Computed values

With DFT-r2SCAN, we obtain for CsTa3O6(SeO3)2 in No. 164 a r2SCAN gap without SOC of 3.16 eV.
With DFT-r2SCAN, we obtain for caesium cadmium nitrite in No. 146 a r2SCAN gap without SOC of 2.81 eV.
Calculations on C7H14BrNO in No. 2 with DFT-r2SCAN yield a r2SCAN gap without SOC of 4.24 eV.
With DFT-r2SCAN, we obtain for Ba2TeSe4 in P21/m a r2SCAN gap without SOC of 1.18 eV.
Calculations on Zn2SnSiN4 in Pmn21 with DFT-r2SCAN yield a r2SCAN gap without SOC of 1.60 eV.
Calculations on FrPbBiCl6 in No. 149 with DFT-r2SCAN yield a r2SCAN gap without SOC of 3.96 eV.
Calculations on SrZnAs2O7 in No. 14 with DFT-r2SCAN yield a r2SCAN gap without SOC of 3.79 eV.
With DFT-r2SCAN, we obtain for ordered ZnTe0.5Se0.5 in No. 156 a r2SCAN gap without SOC of 1.03 eV. Measurements on ZnTe0.5Se0.5 (alloy, F-43m) find a band gap of 2.12 eV.
Calculations on Rb2LiAlCl6 in Fm-3m with DFT-r2SCAN yield a r2SCAN gap without SOC of 4.84 eV.
With DFT-r2SCAN, we obtain for C2H9N2O5PTi in No. 14 a r2SCAN gap without SOC of 3.73 eV.
With DFT-r2SCAN, we obtain for C18H26N6O10 in No. 2 a r2SCAN gap without SOC of 3.70 eV.
Calculations on RbAuBr3 in C2/m with DFT-r2SCAN yield a r2SCAN gap without SOC of 0.43 eV.
Calculations on RbLi2Be2F7 in No. 14 with DFT-r2SCAN yield a r2SCAN gap without SOC of 8.31 eV.
Calculations on C3H12N12O3 in No. 2 with DFT-r2SCAN yield a r2SCAN gap without SOC of 3.53 eV.
With DFT-r2SCAN, we obtain for MgZrTeO6 in No. 163 a r2SCAN gap without SOC of 3.63 eV.
With DFT-r2SCAN, we obtain for CsBiSe2 in R-3m a r2SCAN gap without SOC of 1.41 eV.
With DFT-r2SCAN, we obtain for ordered Rb0.5Li0.5BeCl3 in No. 148 a r2SCAN gap without SOC of 6.44 eV.
Calculations on CdTiO3 in Pna21 with DFT-r2SCAN yield a r2SCAN gap without SOC of 2.86 eV. In experiments on CdTiO3 (phase not stated), the band gap is 2.8 eV.
With DFT-r2SCAN, we obtain for Li2LaAtO6 in R-3 a r2SCAN gap without SOC of 1.96 eV.
Calculations on SrSi6N8 in Imm2 with DFT-r2SCAN yield a r2SCAN gap without SOC of 3.71 eV. In the lab, it shows a band gap of 3.6 eV (powder, diffuse reflectance edge).
With DFT-r2SCAN, we obtain for C10H8AgClN2 in No. 15 a r2SCAN gap without SOC of 1.62 eV.
With DFT-r2SCAN, we obtain for C12H16Cd5Cl2N28O2 in No. 2 a r2SCAN gap without SOC of 3.61 eV.
Calculations on half-Heusler LiMgP with DFT-r2SCAN yield a r2SCAN gap without SOC of 1.90 eV. As measured, it has a band gap of 2.43 eV (optical).
Calculations on As6O13 in No. 11 with DFT-r2SCAN yield a r2SCAN gap without SOC of 1.81 eV.